DFT results

crystal	space group	system	functional	remark	result	lab value
AlGa$_2$As$_3$	I$\bar{4}$m2	neutral gallium vacancy, 54 atoms per supercell	HSEsol	-	computed largest energy gap near the Fermi level 0.677 eV; computed energy separation between the highest filled and lowest empty states 0.408 eV; total spin magnetic moment of the cell 3 μB; largest on-site spin moment 0.282 μB	-
TaNbP$_2$	Pc	-	MS2	-	computed largest energy gap near the Fermi level 0.354 eV	-
SrCaO$_2$	R$\bar{3}$m	-	r²SCAN	-	computed largest energy gap near the Fermi level 3.866 eV; computed energy separation between the highest filled and lowest empty states 3.866 eV	-
InGa$_3$Te$_2$S$_2$	P3m1	neutral gallium vacancy (site 2 of 3), 32 atoms per supercell	r²SCAN+D3(BJ)	doubtful: the moment doesn't fit the electron count, so bands are partly filled on this k-mesh	computed largest energy gap near the Fermi level 0.598 eV; computed energy separation between the highest filled and lowest empty states 0.000 eV	-
vacancy-ordered double perovskite Cs$_2$TeCl$_6$	Fm$\bar{3}$m	bismuth atom occupying a tellurium lattice site, substituted fraction x = 1/4	PBEsol	-	computed largest energy gap near the Fermi level 2.405 eV; computed energy separation between the highest filled and lowest empty states 0.000 eV	undoped Cs2TeCl6 (Fm-3m): optical gap 3.15 eV (powder, 300 K, UV-vis absorption)
In3GaN4	Pm	Al substituting for Ga, 1 in 4	LDA	-	computed largest energy gap near the Fermi level 0.232 eV; computed energy separation between the highest filled and lowest empty states 0.232 eV	-
Y$_2$CdSe$_4$	I4$_1$/amd	arsenic atom occupying a selenium lattice site, substituted fraction x = 1/16	mBJ	-	computed largest energy gap near the Fermi level 0.435 eV; computed energy separation between the highest filled and lowest empty states 0.410 eV	-
RbKBrI	P4/mmm	-	r²SCAN	-	computed largest energy gap near the Fermi level 4.541 eV; computed energy separation between the highest filled and lowest empty states 4.541 eV	-